WC-type ZrTe, Mn_{Zr} center, 1 out of 18 / rMS-RPBEl (remark: doubtful: it includes the strain energy of another functional's geometry) / energy of substitution: 2.2 eV
Hf5C4N [Immm, No. 71], (010) slab, 6.9 Å thick film / optB88-vdW (remark: doubtful) / workfunction: 3.7 eV
Ba2GeAs2 [P21/c] / r2SCAN / a: 8.805 Å / cell parameter along the b axis: 9.760 Å / c: 7.714 Å [experiment: a = 8.757 Å (on the paper's own axes)]
CaPd2InGa, thin (100)-oriented layer, roughly 9 angstroms thick, using the ordered phase's crystallographic axes, outermost gallium atoms replaced by aluminum / PBEsol / density of electronic states g(E) within roughly 0.2 eV on either side of the Fermi level: 0.506 states/eV per atom
Mo2AsS2 [P-1, No. 2] / r2SCAN / density of electronic states g(E) within roughly 0.4 eV on either side of the Fermi level: 0.348 states/eV per atom
RbNaO [P4/nmm, No. 129], (100) slab, 4.0 Å thick film / SCAN / IP: 2.0 eV
double perovskite Ba2CaTeO6, (110) slab, 8.9 Å thick film / HISS+SOC / computed E_g (direct): 4.358 eV
RhCoNi4Al6 [Pmm2], neutral Ni vacancy (site 4 of 4), 24-atom cell, from the pure elements / r²SCAN+rVV10 (remark: doubtful: it includes the strain energy of another functional's geometry) / formation energy E_f: 1.1 eV